First-principles data

1. elemental ruthenium (Ru), (0001) slab, ~9 Å thick: DFT-PBE lattice constant a 2.722 Å, mean distance to the nearest neighbour 2.598 Å, height between the outermost atoms 6.298 Å
2. (100) t-hafnium dioxide surface, 7.1 Å thick film: DFT-PBEsol ionization energy 5.8 eV
3. BaSr3Mg2P3Cl3 (space group Cm, No. 8): SevenNet-0 (machine-learned potential) formation energy -1.4 eV/atom
4. ZnCdGe2P4 (space group I-4, No. 82), Au incorporated on the Cd sublattice, 1/4 substitution: AM05 (remark: doubtful: it includes the strain energy of another functional's geometry) substitution energy 0.5 eV
5. ordered Mg1.5Zn0.5In (space group P-62m, No. 189), neutral In monovacancy, periodic cell with 36 atoms: DFT (r2SCAN) density of states within about 0.4 eV of the Fermi level 0.380 states/eV per atom
6. 2H-carborundum, Ga incorporated on the Si sublattice, 1/18 substitution: DFT (r2SCAN) lattice constant a 3.083 Å, lattice constant c 5.076 Å, mean distance from the doped site to its 4 nearest neighbours 2.001 Å, change in volume per atom 1.139 %
7. RuNiCu (space group I4mm), (110) surface, 3.7 Å film: DFT-PBE work function 4.8 eV
8. Si2N2O (space group Cmc21), (010) surface, 5.5 Å film: PBE0@PBE calculated smallest direct gap 4.968 eV
9. Ag2CuSn (space group P21/m), Pb substituting for Ag (11-fold site), under -1.2% of biaxial strain in the (001) plane (on the ordered crystal's own axes), 6.25% Pb: DFT-PBE density of states within about 0.4 eV of the Fermi level 0.287 states/eV per atom
10. ordered Ge0.4Si0.6 (space group C2/m, No. 12): DFT (r2SCAN) lattice constant a 6.772 Å, lattice constant b 3.912 Å, lattice constant c 16.10 Å
11. LiSbSe2 (space group Cm): DFT (LDA) lattice constant a 5.617 Å, lattice constant b 5.614 Å, lattice constant c 5.653 Å, density 5.341 g/cm³, mean distance to the nearest neighbour 2.618 Å, β of the conventional cell 90.57 °
12. C49 zirconium disilicide: SevenNet-0 (machine-learned potential) volume 17 Å³/atom; vs measured: volume = 16.79 Å³/atom (diffraction)
13. MgAl2 (space group Cmcm), neutral Al vacancy (next to 8 Al and 4 Mg), 36-atom cell, Al-rich: SevenNet-0 (machine-learned potential) formation energy 0.3 eV
14. GeSnSTe (space group R3m), (11-20) surface, 4.2 Å film: PET-MAD-S 1.6 (machine-learned potential) surface energy 0.2 J/m2
15. ordered Nb3Al0.5In0.5 (space group Pm-3, No. 200): DFT (r2SCAN) lattice constant a 5.243 Å
16. TiAl (space group C2/m): DFT (r2SCAN) calculated band gap 0.0 eV; vs measured: TiAl (phase not stated): band gap = 0 eV (metallic, no gap)
17. hafnium metal (Hf) (space group Fm-3m, No. 225), neutral single vacancy, pure-element reservoirs, 27-atom supercell: MACE-MPA-0 (machine-learned potential) formation energy 2.2 eV; vs measured: Hf (α (hcp), P63/mmc): vacancy formation energy = 2.45 eV
18. ordered Hf0.5Ti0.5O2 (space group P2/c, No. 13): PBEsol0 calculated smallest direct gap 5.568 eV
19. BiSbSTe2 (space group R3m, No. 160), 2D form, 3L: PBE+D3(BJ) (remark: doubtful) ionization energy 4.1 eV
20. BaNCSCl (space group P21/m): DFT-PBE calculated smallest direct gap 4.103 eV
21. titanium (Ti), (111) slab, ~14 Å thick: DFT-PBE work function 4.5 eV
22. In2NP (space group P3m1, No. 156): PBE+D3(BJ) (remark: doubtful: it includes the strain energy of another functional's geometry) formation energy 0.1 eV/atom
23. Y2Se3, sheet: vdW-DF-C09 calculated widest gap near the Fermi level 2.124 eV, calculated gap between filled and empty levels 2.124 eV
24. ordered InSe0.5S0.5 (space group P3m1, No. 156): revPBE+D3(BJ) calculated band gap 0.6 eV